{"formula": "rhombohedral Ti₂Cr₂CN₃", "sg": "R-3m, #166", "case": "neutral V_{Cr}, 32-atom host supercell, chemical potentials taken from the elemental phases", "xc": "r2SCAN", "defect formation enthalpy ΔHf [eV]": 2.3}
{"formula": "Al₂TeSe", "case": "2D sheet", "xc": "r2SCAN", "mean nearest-neighbour distance [Å]": 2.513, "thickness between the outermost atoms [Å]": 5.555, "lattice constant a [Å]": 3.943, "lattice parameter b [Å]": 22.88, "mean Te–neighbor distance (3 nearest neighbors) [Å]": 2.668, "mean Se–neighbor distance (3 nearest neighbors) [Å]": 2.476}
{"formula": "hexagonal Ir₃Co₁₁", "sg": "P-6m2, #187", "case": "Au_{Ir} (site 1 of 2), Au doping level: 16.7%", "xc": "PBEsol", "density of states N(E) averaged over approximately EF ± 0.4 eV [states/eV per atom]": 1.135, "spin polarisation of the electronic states near the Fermi level [%]": -27.79, "cell spin magnetic moment [Bohr magnetons]": 35.41, "maximum atom-resolved spin moment [Bohr magnetons]": 1.689}
{"formula": "Rh2O3(II)-type alumina", "case": "Pb_{Al}, 1/16 substitution", "xc": "r2SCAN", "ΔE_sub [eV]": 8.5}
{"formula": "trigonal Cu₂Al₃", "sg": "P-3m1, #164", "xc": "LDA", "density of states N(E) averaged over approximately EF ± 0.4 eV [states/eV per atom]": 0.274}
{"formula": "tetragonal RuPt₁₄Pd", "sg": "P4/mmm, #123", "xc": "GAM", "density of states N(E) averaged over approximately EF ± 0.4 eV [states/eV per atom]": 1.565}
{"formula": "tetragonal HfPtPdCu", "sg": "I-4m2, #119", "case": "neutral Pd_{Pt}, 32-site supercell", "xc": "MS1", "density of states N(E) averaged over approximately EF ± 0.4 eV [states/eV per atom]": 0.349}
{"formula": "zircon-type scandium vanadate", "sg": "I4₁/amd, #141", "case": "Sb_{Sc}, 1/6 substitution", "xc": "r²SCAN+SOC", "calculated largest Eg near the Fermi energy [eV]": 1.636, "calculated HOMO-LUMO energy gap ΔEHL [eV]": 1.636, "experimental value": "undoped ScVO4 (I41/amd): optical gap 3.49 eV (77 K, lowest band of the luminescence excitation spectrum)"}